[HSE06 hybrid DFT] YPdAl5 in P4/mmm (remark: doubtful: it includes the strain energy of another functional's geometry): ΔH_f = -0.61 eV per atom
[HISS+SOC] K2LiNbO4 in I-4: calculated band-gap energy = 6.92 eV
[PBEsol+SOC] SnVAsO6 in P312 (remark: not the ground state): density of states within about 0.2 eV of the Fermi energy = 0.463 states/eV per atom, maximum spin magnetic moment on a single atom = 1.599 Bohr magnetons, highest atom-resolved orbital moment m_L in absolute value = 0.030 Bohr magnetons
[HSE06 hybrid DFT] Sr2SbI in R-3m: calculated minimum direct band gap = 2.064 eV, orientationally averaged effective hole mass (harmonic average) = 0.537 m_0
[DFT (PBEsol)] InGa6P7 in Imm2, +1.6% (001) biaxial strain: maximum distance from Ga to its first-shell neighbors = 2.386 Å, out-of-plane strain ε_⊥ for the (001) orientation = -1.497 %
[ωB97X] CuGa5Te8 in P-42m: calculated band-gap energy = 5.22 eV
[r2SCAN meta-GGA] Mg2Ge2PN3 in C2: compression modulus = 125 GPa
[SCAN] SrAg2Se2 in P-3m1: orientationally averaged effective hole mass (harmonic average) = 0.284 m_0
[r2SCAN meta-GGA] TaRh2Al in P4/mmm: θ_D^el = 426.3 K
[DFT-LDA] Ca2AlO4 in I4/mmm: density of states within about 0.2 eV of the Fermi energy = 0.925 states/eV per atom
[optPBE-vdW] MgScPt in I4mm: ΔH_f = -0.82 eV per atom
[SevenNet-l3i5 (machine-learned potential)] Sr2SiF8 in C2/m, [001] axis strained uniaxially by +1%: frequency of the lowest Γ-point optical mode (negative values denote imaginary frequencies) = 76.38 cm^-1
[HSE06 hybrid DFT] ZnMoN2 in P63/mmc, +0.75% (10-10) biaxial strain (remark: without LO-TO splitting): highest Γ-point phonon frequency = 768 cm^-1
[r2SCAN meta-GGA] CsAuZnTe2 in Cmme: volume = 35.1 Å³/atom
[DFT-LDA] MoVC2 in P63/mmc: density of states within about 0.2 eV of the Fermi energy = 0.718 states/eV per atom
[r2SCAN meta-GGA] SrSnSSe in P4/mmm: theoretical density = 4.749 g/cm³, average nearest-neighbor distance ⟨d_NN⟩ = 3.004 Å, lattice parameter along the a axis = 4.298 Å, lattice constant c = 6.007 Å, mean Sn-site bond distance (CN = 6) = 3.027 Å
[rMS-RPBEl] Hf2MoCN2 in Imm2: density of states within about 0.2 eV of the Fermi energy = 0.373 states/eV per atom
[HSE12s] BiAg2GaS4 in I-4 (remark: doubtful: the cell is unstable against strain in DFT): elastic constant C11 = 62.54 GPa, elastic constant C12 = 46.88 GPa, elastic constant C13 = 48.36 GPa, elastic constant C33 = 68.46 GPa, elastic constant C44 = -9.69 GPa
[r2SCAN meta-GGA] SrCu4Ag in R3m: volume = 17.0 Å³/atom
[DFT (PBEsol)] W2MoPt in P4/mmm: intrinsic resistivity at 300 K = 13.4 μΩ cm
[DFT (PBEsol)] RuIr3Ga4 in Im-3m: polycrystalline P-wave velocity = 5.066 km/s, v_t (polycrystal) = 2.578 km/s, θ_D^el = 360.1 K
[r²SCAN+D3(BJ)] Cu4SnSiS6 in Cm, -1.2% biaxial strain in the (001) plane: calculated minimum direct band gap = 0.672 eV; vs observed: unstrained Cu2Sn0.5Si0.5S3 (alloy, Cc): band gap = 1.4 eV
[HSE06 hybrid DFT] BaIrH6 in R-3m: frequency of the lowest Γ-point optical mode (negative values denote imaginary frequencies) = -2511 cm^-1
[r²SCAN+D3(BJ)] SrSiAsP in I212121: volume = 23.7 Å³/atom